Calculated properties

When portlandite slaked lime is calculated with rVV10, the lattice constant a is 3.597 Å and the lattice constant c is 4.800 Å. Experimentally, it has a = 3.593, c = 4.909 Å (portlandite (CdI2 type), 299 K, X-ray diffraction). We ran RPBE on Ti2Ga [P6_3/mmc] and found that its lattice constant a is 4.568 Å and its lattice constant c is 5.531 Å. When Ti2Ga (P63/mmc) is measured, a = 4.514 Å (B8_2 (Ni2In type)). We ran optB88-vdW on chalcopyrite silver thiogallate and found that its lattice constant a is 5.789 Å and its lattice constant c is 10.510 Å. Experiment gives AgGaS2 (I-42d) a = 5.755 Å. We ran r2SCAN+D3 on CsCl-type TiCo and found that its lattice constant a is 2.969 Å. As measured, it has a = 2.995 Å (CsCl type). We ran RPBE on potassium triniobate (KNb3O8) [Cmcm] and found that its lattice constant a is 3.832 Å, its lattice constant b is 22.153 Å and its lattice constant c is 9.224 Å. In experiments on it, a = 3.799, b = 21.16, c = 8.903 Å (diffraction, on the paper's own axes). When AlB2-type scandium diboride is calculated with SCAN, the lattice constant a is 3.135 Å and the lattice constant c is 3.520 Å. In the lab, it shows a = 3.146, c = 3.518 Å (hexagonal). When EuAuSb [P6_3/mmc] is calculated with r2SCAN0, the lattice constant a is 4.686 Å and the lattice constant c is 8.632 Å. In experiments on it, a = 4.669, c = 8.486 Å. We ran optB88-vdW on nickel(II) oxide (NiO) [Fm-3m] and found that its lattice constant a is 4.183 Å. Measurements on it find a = 4.177 Å (298 K). We ran vdW-DF-cx on T′-neodymium cuprate and found that its lattice constant a is 3.937 Å and its lattice constant c is 12.173 Å. Experiment gives it a = 3.941, c = 12.163 Å (Nd2CuO4 type (T')). When Rb4Ge(P2Se6)2 [Pca21] is calculated with BLYP (remark: it relaxed far from the starting structure), the lattice constant a is 15.467 Å, the lattice constant b is 8.046 Å and the lattice constant c is 25.776 Å. Experiment gives it a = 14.188, b = 7.357, c = 24.291 Å (293 K, diffraction, on the paper's own axes). When K2Sn2S5 [C2/c] is calculated with PBE+D3, the lattice constant a is 11.040 Å, the lattice constant b is 7.710 Å, the lattice constant c is 11.598 Å and the cell angle β is 107.85 degrees. We ran optB86b-vdW on calcium zinc oxysulfide (CaZnOS) [P6_3mc] and found that its lattice constant a is 3.746 Å and its lattice constant c is 11.332 Å. Experiment gives it a = 3.755 Å (hexagonal). When C15 ScAl2 is calculated with r2SCAN+rVV10, the lattice constant a is 7.544 Å. Experiment gives it a = 7.579 Å (MgCu2 type). When TmPt3 [Pm-3m] is calculated with r2SCANh, the lattice constant a is 4.043 Å. Measurements on it find a = 4.04 Å (diffraction). When CrB-type ScSi [Cmcm] is calculated with PBEsol, the lattice constant a is 3.948 Å, the lattice constant b is 9.822 Å and the lattice constant c is 3.639 Å. In the lab, it shows a = 3.988, b = 9.882, c = 3.659 Å (powder, experimental cell quoted from ICSD 42946, on the paper's own axes). We ran vdW-DF2 on B20 manganese monosilicide and found that its lattice constant a is 4.604 Å. As measured, it has a = 4.548 Å (B20 (FeSi type)). When KV2O4(IO3)3 [Ima2] is calculated with vdW-DF2, the lattice constant a is 14.100 Å, the lattice constant b is 10.665 Å and the lattice constant c is 8.298 Å. As measured, it has a = 14.136, b = 10.201, c = 8.064 Å (293 K, diffraction, on the paper's own axes). We ran PBEsol on cubic Laves phase HfCo2 and found that its lattice constant a is 6.768 Å. When it is measured, a = 6.896 Å (C15, 298 K). We ran r2SCAN+D4 on marcasite-type iron diselenide and found that its lattice constant a is 4.766 Å, its lattice constant b is 5.739 Å and its lattice constant c is 3.569 Å. In experiments on it, a = 4.8 Å (oP6, on the paper's own axes). We ran SCAN on ZnSc2S4 [Fd-3m] and found that its lattice constant a is 10.470 Å. Experimentally, it has a = 10.483 Å (spinel). When PbSiO3 [P2/c] is calculated with rev-vdW-DF2, the lattice constant a is 11.239 Å, the lattice constant b is 7.068 Å, the lattice constant c is 13.044 Å and the cell angle β is 119.45 degrees. As measured, PbSiO3 (P2/c) has a = 11.195, b = 7.037 Å (single crystal, single-crystal X-ray diffraction, on the paper's own axes). We ran MS2 on orthorhombic germanium disulfide (remark: it relaxed far from the starting structure) and found that its lattice constant a is 10.901 Å, its lattice constant b is 22.671 Å and its lattice constant c is 8.234 Å. In the lab, it shows a = 11.66, b = 22.34, c = 6.86 Å (diffraction, on the paper's own axes). When Tl2Hg3Se4 [C2/c] is calculated with r2SCAN+rVV10, the lattice constant a is 12.010 Å, the lattice constant b is 6.972 Å, the lattice constant c is 13.282 Å and the cell angle β is 116.20 degrees. We ran BLYP on Sn2P2Se6 [P21/c] (remark: it relaxed far from the starting structure) and found that its lattice constant a is 7.212 Å, its lattice constant b is 8.463 Å, its lattice constant c is 12.645 Å and its cell angle β is 123.85 degrees. Experiment gives Sn2P2Se6 (P21/c) a = 6.81, b = 7.679, c = 11.706 Å (diffraction structure determination, on the paper's own axes).